Computed values

Within r²SCAN-L, YCu2Al3 [No. 191] ([0001]–[11-20] shear strain: +3%) is found to have an electronic DOS in a window of about ±0.2 eV centered on the Fermi energy of 0.250 states/eV per atom, a ΔE vs. the undeformed cell of 3.774 meV atom⁻¹ and a shear stress of 2.447 GPa. RbCuS [P63/mmc] was studied in PET-OMat-S (machine-learned potential), where its shear modulus (VRH average) equals 23.39 GPa, its modulus of elasticity (Hill average) equals 58.62 GPa, its c11 equals 93.83 GPa, its c12 equals 33.21 GPa, its c13 equals 16.74 GPa and its c33 equals 54.22 GPa. Within WC, Be2Si2PSb3 [No. 5] is found to have a calculated bandgap of 0.5 eV. Within r2SCAN, Al2GeSe [No. 122] is found to have a volume of 24 Å^3/atom. BaSrTiSeS3 [No. 4] was studied in MACE-MPA-0 (machine-learned potential), where its Debye temperature (elastic) equals 206.3 K. Within HSE06, CaPtAl [P4/nmm] is found to have a heat of formation of -1.0 eV/atom. Within PBEsol, Mg2Cd2Sn2Se5S [No. 8] is found to have a polycrystalline transverse sound velocity of 2.259 km s⁻¹ and a Debye temperature (elastic) of 265.6 K. Ba4Sn3O10 [I4/mmm] was studied in MACE-MPA-0 (machine-learned potential) (remark: without LO-TO splitting), where its highest phonon wavenumber at q = 0 (without LO–TO splitting) equals 598 cm^-1. Within PBEsol, Ga3BP3Bi [No. 38] is found to have a lowest ω_opt(Γ) (< 0 if imaginary) of 62.37 cm^-1. LuBiO2 [No. 166] was studied in PBEsol, where its volume equals 17 Å^3/atom. Within r2SCAN, CsK2TlCl4 [No. 10] (ε_biax = +1.6% in the (001) plane) (remark: without LO-TO splitting) is found to have a highest phonon wavenumber at q = 0 (without LO–TO splitting) of 153 cm^-1. Within SOGGA, Rb5H4Cl [No. 71] is found to have a lowest ω_opt(Γ) (< 0 if imaginary) of 29.47 cm^-1, an ε∞ (isotropic average) of 2.813 and an isotropically averaged refractive index n(λ → ∞) of 1.677. HfTiNbCu [No. 99] was studied in r2SCAN, where its electronic DOS in a window of about ±0.2 eV centered on the Fermi energy equals 1.147 states/eV per atom, its Fermi velocity averaged over the Fermi surface equals 3.405 10⁵ m/s, its polarization-averaged intraband plasma energy equals 5.091 eV, its bare in-plane plasma frequency ωp,ab equals 5.496 eV, its c-axis unscreened plasma energy equals 4.165 eV and its ⟨ρλ⟩ (orientational average) equals 7.764 10⁻¹⁶ Ω m². Rb2Ag2SeTe [No. 187] (ε_biax = -1% in the (10-10) plane) was studied in PBEsol (remark: without LO-TO splitting), where its highest phonon wavenumber at q = 0 (without LO–TO splitting) equals 169 cm^-1. Within PBEsol, PbCd3Se3Te [No. 25] (ε_biax = +3% in the (010) plane) (remark: without LO-TO splitting) is found to have a highest phonon wavenumber at q = 0 (without LO–TO splitting) of 172 cm^-1. FeNi2Te4 [No. 12] (external pressure of 10 GPa) was studied in PET-OMat-S (machine-learned potential), where its lowest ω_opt(Γ) (< 0 if imaginary) equals 58.83 cm^-1. Within MACE-MPA-0+D3(BJ) (machine-learned potential), MgZn3S4 [P-43m] is found to have a volume of 20 Å^3/atom. MgRh5 [No. 155] (ε_biax = +2.4% in the (0001) plane) was studied in PET-OMat-S (machine-learned potential), where its volume equals 15 Å^3/atom. Within rVV10, CuC2NH2I [No. 2] is found to have a calculated bandgap of 0.7 eV. Within PBEsol, magnesium metavanadate [No. 12] is found to have a volumetric mass density of 3.115 g/cc, an average nearest-neighbor distance of 1.737 angstrom, a lattice constant b of 3.458 angstrom, a unit cell dimension c of 7.003 angstrom and an average nearest-neighbor distance at the 4-coordinate Mg site of 2.100 angstrom. Experiment gives it a = 9.28, b = 3.501, c = 6.731 Å (powder, X-ray diffraction, on the paper's own axes). Within vdW-DF3-opt1, Be2SnPbSb4 [No. 82] is found to have an electronic DOS in a window of about ±0.4 eV centered on the Fermi energy of 0.130 states/eV per atom and a ΔH_mix relative to BeSnSb2 (I-42d) and BePbSb2 (I-42d) of 1.028 meV atom⁻¹. InAsO4 [I41/amd] was studied in DD-RSH-CAM, where its calculated lowest direct bandgap equals 5.218 eV. Sc2In2S [No. 166] was studied in HSE06, where its volume equals 22 Å^3/atom. Within PET-OMAD-S (machine-learned potential), Mg3HgTe4 [No. 215] is found to have a speed of sound (longitudinal, polycrystalline) of 3.224 km s⁻¹, a polycrystalline transverse sound velocity of 1.334 km s⁻¹ and a Debye temperature (elastic) of 139.2 K. Within optB88-vdW, TaNiGa [No. 216] (ε_biax = -2% in the (001) plane) is found to have a volume of 15 Å^3/atom. NaScCdH6 [No. 174] was studied in MGGAC, where its effective mass of electrons equals 0.56 m₀. Nb3In [P63/mmc] was studied in mBEEF, where its electronic DOS in a window of about ±0.2 eV centered on the Fermi energy equals 1.175 states/eV per atom. Within PET-OMat-S (machine-learned potential), W2VSi6 [No. 21] (remark: without LO-TO splitting) is found to have a highest phonon wavenumber at q = 0 (without LO–TO splitting) of 441 cm^-1. Within r2SCAN, BeMgCd2Te3Se [No. 8] is found to have a volume of 30 Å^3/atom. Within HSE06, cubic BAs [F-43m] (+1.5% uniaxial strain along [001]) is found to have a volume of 14 Å^3/atom. In the lab, unstrained BAs (F-43m) shows a volume of 13.63 Å³/atom (diffraction). Within HSEsol, Mg5ZnS2Te4 [No. 156] (ε_biax = +2.4% in the (0001) plane) is found to have a calculated lowest direct bandgap of 2.529 eV, a ΔE vs. the undeformed cell of 8.175 meV atom⁻¹ and an average in-plane stress (σxx + σyy)/2 (tensile > 0) of 1.870 GPa. Al7P2Sb5 [R3m] was studied in PBEsol, where its shear modulus (VRH average) equals 31.82 GPa, its modulus of elasticity (Hill average) equals 81.06 GPa, its c11 equals 106.2 GPa, its c12 equals 37.25 GPa and its c13 equals 32.91 GPa.